| crystal | space group | case | observed | theory | remark | highest phonon wavenumber at q = 0 (without LO–TO splitting) [cm-1] |
|---|---|---|---|---|---|---|
| GaAl4P5 | Imm2 | - | - | DFT (PBEsol) | without LO-TO splitting | 447 |
| InGa4Sb3As2 | R3m | - | - | DFT (r2SCAN) | without LO-TO splitting | 248 |
| KNaCdSe2 | I-4m2 | on the lattice of KNaCdTe2 | - | DFT (r2SCAN) | without LO-TO splitting | 221 |
| VTaP2 | P-3m1 | using the VWP2 cell parameters | - | hybrid DFT (HSE06) | without LO-TO splitting | 457 |
| Au2Ni2SnSb | I4mm | - | - | DFT (PBEsol) | without LO-TO splitting | 201 |
| Ta3AlC2 | P63/mmc | - | - | PET-OMAD-S (machine-learned potential) | without LO-TO splitting | 653 |
| FrAlS2 | C2/c | - | - | PET-MAD-S 1.6+D3(BJ) (machine-learned potential) | without LO-TO splitting | 510 |
| α-dilithium oxide | - | +1.6% (110) biaxial strain | unstrained Li2O (antifluorite, Fm-3m): highest zone-centre phonon = 520 cm⁻¹ (powder, Raman spectroscopy) | r2SCAN+D3(BJ)-ATM | without LO-TO splitting | 550 |
| IrCuZnGa | I-4m2 | - | - | hybrid DFT (HSE06) | without LO-TO splitting | 206 |
| Li2TiF6 (lithium hexafluorotitanate) | P-31m | applied [0001]–[1-100] shear of +3.38% | - | DFT (PBEsol) | without LO-TO splitting | 593 |
| Ta2WO8 | Cm | +1.5% biaxial strain in the (001) plane | - | DFT (r2SCAN) | without LO-TO splitting | 941 |
| Ba4PBiO | I4mm | - | - | DFT (PBEsol) | without LO-TO splitting | 290 |